| Compound | Space group | System | Theory | Remark | Result | experiment |
|---|---|---|---|---|---|---|
| PdRh3Ni4As2P2 | Amm2 | - | SevenNet-l3i5 (machine-learned potential) | - | energy relative to the I4mm order -8.151 meV/atom | - |
| Mg2GdAg | I4/mmm | - | PBEsol+U | - | volume 21.4 Å³ per atom | - |
| monoclinic Cd2Hg2ZnSe3S2 | Cm | -1% (100) biaxial strain | HSE06 | - | calculated band gap 0.99 eV | - |
| FeCoSi | P63/mmc | - | PBEsol | - | volume 10.6 Å³ per atom | - |
| Ca2Ag | P-62m | - | r²SCAN | doubtful | density of states within about 0.2 eV of the Fermi level 0.628 states/eV per atom | - |
| rhombohedral CoFe | R-3m | - | mBEEF | doubtful: it includes the strain energy of another functional's geometry | formation energy -0.03 eV per atom | - |
| orthorhombic Zr2CoNi3Ge3 | Amm2 | +2% (001) biaxial strain | PET-OMat-S (machine-learned potential) | - | energy relative to the unstrained cell 9.957 meV/atom; mean in-plane stress, positive in tension 5.316 GPa | - |
| C6H5BrN2 | P-1 | at 4 GPa | r2SCAN+D4 | doubtful | electron effective mass 1.40 electron masses | - |
| trigonal Ti2SiWC4 | P3m1 | - | PBEsol | - | bulk modulus 201 GPa | - |
| ilmenite-type magnesium metagermanate | R-3 | -0.5% axial strain in the [1-100] direction | DD-RSH-CAM | - | calculated smallest direct gap 7.930 eV | unstrained MgGeO3 (Pbca): optical gap = 5.68 eV (polycrystal, 295 K, diffuse reflectance) |
| In6WO12 | R-3 | +2.4% biaxial strain in the (10-10) plane, other dimensions held | PBEsol | - | hole mass (harmonic mean over directions) 5.888 m_e; mean in-plane stress, positive in tension 8.071 GPa | - |
| monoclinic Na2AlScTe4 | P2/m | - | r²SCAN | - | formation energy -1.07 eV per atom | - |
| tetragonal Fe2Co4AlIn | P4/nmm | - | SevenNet-l3i5 (machine-learned potential) | - | bulk modulus 199 GPa | - |
| trigonal Co2Cu7 | P-31m | - | HSE06 | - | magnetic moment 0.43 μB per atom | - |
| Cd8SeS3Te4 | Pm | at 2 GPa | r²SCAN | - | volume 29.4 Å³ per atom | - |
| wolframite nickel tungsten oxide | - | -2% (010) biaxial strain | SevenNet-0 (machine-learned potential) | - | volume 11.0 Å³ per atom | unstrained NiWO4 (P2/c): volume = 10.65 Å³/atom (diffraction) |
| trigonal Ag2Au | P-3m1 | - | r²SCAN | - | volume 17.4 Å³ per atom | - |
| MnReB8 | P2/m | on the lattice of MnFeB8 | PBEsol | - | magnetic moment 0.05 μB per atom | - |
| orthorhombic ZrTaV6 | Amm2 | - | PBEsol | - | volume 14.7 Å³ per atom | - |
| monoclinic ZnSiPSb | Cc | - | PBEsol | - | transverse speed of sound in a polycrystal 3.029 km/s; elastic Debye temperature 354.9 K | - |
| C19H14F6N2 | P-1 | - | HSE06+D3 | - | lattice constant a 8.946 Å; lattice constant b 9.194 Å; lattice constant c 11.31 Å; density 1.529 g/cm³; mean distance to the nearest neighbour 1.188 Å; shortest distance from C to its first shell of neighbours 1.077 Å | a = 8.858, b = 9.351, c = 11.404 Å (single crystal, 90 K, single-crystal X-ray diffraction, on the paper's own axes) |
| monoclinic Cu2MnSiSSe3 | Cm | at the lattice parameters of Cu2CdSiSSe3 | PBEsol+DMFT | - | largest lasting moment of a d shell in the paramagnet 4.819 μB; largest instantaneous moment of a d shell 4.839 μB | - |
| tetragonal Co3AgNi4 | P4/mmm | - | MACE-MPA-0 (machine-learned potential) | without LO-TO splitting | highest zone-center phonon 247 cm⁻¹ | - |
| cubic MgAlBr6 | Fm-3m | - | HSEsol | - | density of states within about 0.2 eV of the Fermi level 0.648 states/eV per atom | - |